Calculated properties

Within r2SCAN meta-GGA, NaCdAs [Pnma, #62] is found to have an atomic volume of 23 A^3/atom. Experimentally, NaCdAs (Pnma) has a volume of 22.71 Å³/atom (diffraction).

Within PET-MAD-S 1.6 (machine-learned potential), CuSbSF2 [Cmcm] is found to have an atomic volume of 17 A^3/atom.